Calculated properties

millerite (NiS) [R3m] | r²SCAN | spin moment of Ni 0.57 μB [experiment: NiS (nickel arsenide structure, P63/mmc): ordered moment 1.7 μB (for Ni, low-temperature antiferromagnetic phase)]
inverse spinel NFO [Imma, no. 74] | PBE+U | spin moment of Ni 1.67 μB | spin moment of Fe 3.86 μB [experiment: NiFe2O4 (inverse spinel, Fd-3m): ordered moment 2.22 μB (for Ni, neutron diffraction), ordered moment 4.73 μB (for Fe, octahedral B site, neutron diffraction)]
hexagonal dinickel phosphide (Ni2P) [P-62m, no. 189] | vdW-DF2 | spin moment of Ni 0.00 μB
rhombohedral nickel(II) carbonate (NiCO3) [R-3c, no. 167] | revPBE | spin moment of Ni 1.57 μB [experiment: ordered moment 1.9 μB (for Ni, at 4.5 K, by neutron diffraction, on a powder)]
CdCl2-type nickel dichloride [R-3m, no. 166] | optB88-vdW | spin moment of Ni 1.46 μB [experiment: ordered moment 2.11 μB (for Ni)]
hexagonal Ni13Nd3B2 [P6/mmm, no. 191] | PBE (remark: 4f moments left out) | spin moment of Ni 0.30 μB
pyrite-type nickel diselenide | r²SCAN-L | spin moment of Ni 0.00 μB
γ-Ni31Si12 | MS2 | spin moment of Ni 0.00 μB
cubic GaMnNi2 [Fm-3m, no. 225] | HSEsol | spin moment of Ni 0.98 μB | spin moment of Mn 4.00 μB [experiment: ordered moment 0.24 μB (L2_1, for Ni, extrapolated to 0 K, polarised neutron scattering), ordered moment 3.05 μB (for Mn, 220 K, powder neutron diffraction)]
monoclinic sodium nickelate | PBE+D3 | spin moment of Ni 0.71 μB [experiment: ordered moment 1 μB (monoclinic Jahn-Teller distorted layered structure, powder, for Ni, neutron diffraction)]
Heusler GaTiNi2 | r²SCAN0 | spin moment of Ni 0.37 μB | spin moment of Ti 0.30 μB
hexagonal Mo3Ni2O8 [P63mc, no. 186] | revTPSS | spin moment of Ni 1.57 μB [experiment: ordered moment 1.1 μB (hexagonal, polar honeycomb M2Mo3O8 type, single crystal, for Ni, 2 K, single-crystal neutron diffraction)]
gamma-nickel | RPBE | spin moment of Ni 0.71 μB [experiment: ordered moment 0.62 μB (for Ni, neutron scattering)]
full-Heusler InTiNi2 | PBE+D3 | spin moment of Ni 0.00 μB | spin moment of Ti 0.00 μB
cubic nickel(II) chromite | r²SCAN | spin moment of Ni 1.57 μB | spin moment of Cr 2.37 μB [experiment: NiCr2O4 (Fddd): ordered moment 1.83 μB (for Ni, 2 K, neutron powder diffraction), ordered moment 1.49 μB (for Cr, 2 K, neutron powder diffraction)]
Ni2ZrAl [Fm-3m] | MS2 | spin moment of Ni 0.42 μB
perovskite potassium trifluoronickelate [Pm-3m, no. 221] | RPBE | spin moment of Ni 1.60 μB [experiment: ordered moment 1.9 μB (perovskite, for Ni, neutron diffraction)]
rutile nickel difluoride | optB88-vdW | spin moment of Ni 1.60 μB [experiment: ordered moment 1.99 μB (rutile, powder, for Ni, neutron diffraction)]
L21 InMnNi2 | r²SCAN+D3 | spin moment of Ni 0.51 μB | spin moment of Mn 3.82 μB [experiment: ordered moment 0.2 μB (for Ni, 50 K, neutron powder diffraction), ordered moment 3.7 μB (for Mn, 15 K, XMCD)]
monoclinic NiSO4·H2O [C2/c, no. 15] | r²SCAN0 | spin moment of Ni 1.77 μB
monoclinic MnCoNiLi3O6 [C2, no. 5] | r²SCAN | spin moment of Ni 1.60 μB | spin moment of Mn 2.54 μB
Heusler Ni2HfAl [Fm-3m] | PBE0 | spin moment of Ni 0.00 μB
CdCl2-type nickel diiodide | optB88-vdW | spin moment of Ni 1.22 μB [experiment: ordered moment 1.6 μB (for Ni, 4.2 K, neutron diffraction)]
CaCu5-type lanthanum pentanickel | revTPSS | spin moment of Ni 0.39 μB
perovskite Ni3MgC | LAK | spin moment of Ni 0.39 μB
rhombohedral trinickel tellurate (Ni3TeO6) [R3, no. 146] | BEEF-vdW | spin moment of Ni 1.53 μB [experiment: ordered moment 1.93 μB (for Ni, taken as equal on the three Ni sites, at 1.5 K, by neutron diffraction, on a powder)]
pyrite-type nickel disulphide | revPBE+D3 (remark: D3 may have made this false) | spin moment of Ni 0.56 μB [experiment: ordered moment 1.17 μB (for Ni, 4.2 K, neutron powder diffraction)]
double perovskite barium nickel tungstate | AM05 | spin moment of Ni 1.52 μB [experiment: ordered moment 2.3 μB (perovskite, for Ni, neutron diffraction)]
CuAl2-type NiZr2 | HSE06+D3 | spin moment of Ni 0.00 μB
ilmenite nickel titanium oxide [R-3, no. 148] | MS2 | spin moment of Ni 1.61 μB [experiment: ordered moment 2.2 μB (trigonal, for Ni, 4.2 K)]
monoclinic nickel thiophosphate (NiPS3) [C2/m, no. 12] | r²SCAN+D4 | spin moment of Ni 1.39 μB [experiment: ordered moment 1.05 μB (monoclinic layered honeycomb, for Ni, quoted from earlier experiment)]
L12 trinickel aluminide | optB86b-vdW | spin moment of Ni 0.26 μB [experiment: ordered moment 0.075 μB (cubic Cu3Au type (L1_2), for Ni, magnetisation)]